formula & symmetry & system & functional & result & experimental value \\
\hline
magnesium zinc aluminum oxide (MgZnAl$_{4}$O$_{8}$) & #216 & - & PBEsol & shear modulus (Hill average) 101.5 GPa; Young's modulus (Hill average) 260.0 GPa; elastic constant C11 280.3 GPa; elastic constant C12 155.7 GPa; elastic constant C44 140.8 GPa & - \\
chromium vanadium silicide (Cr$_{3}$VSi$_{4}$) & #146 & - & MACE-MPA-0 (machine-learned potential) & shear modulus (Hill average) 91.02 GPa; Young's modulus (Hill average) 232.6 GPa; elastic constant C11 276.4 GPa; elastic constant C12 108.6 GPa; elastic constant C13 118.2 GPa; elastic constant C33 333.2 GPa & - \\
2H-SiC & P63mc & - & PBE & shear modulus (Hill average) 185.1 GPa; Young's modulus (Hill average) 430.6 GPa; elastic constant C11 493.9 GPa; elastic constant C12 100.8 GPa; elastic constant C13 48.46 GPa & SiC (alpha, P63mc): shear modulus = 180 GPa (ceramic, 298 K, sintered, nearly fully dense, B and C sintering aids); SiC (phase not stated): Young's modulus = 480 GPa (fibre) \\
SnS & Fm-3m & on the lattice of SnSe & PBE & shear modulus (Hill average) 24.99 GPa; Young's modulus (Hill average) 59.91 GPa; elastic constant C11 78.30 GPa; elastic constant C12 10.55 GPa; elastic constant C44 20.35 GPa; Poisson's ratio (Hill average) 0.199 & unstrained SnS (Pnma): shear modulus = 23.11 GPa (polycrystal, 97% dense, ultrasonic speeds), Young's modulus = 39.6 GPa (ultrasonic pulse echo), Poisson's ratio = 0.37 (ultrasonic pulse echo) \\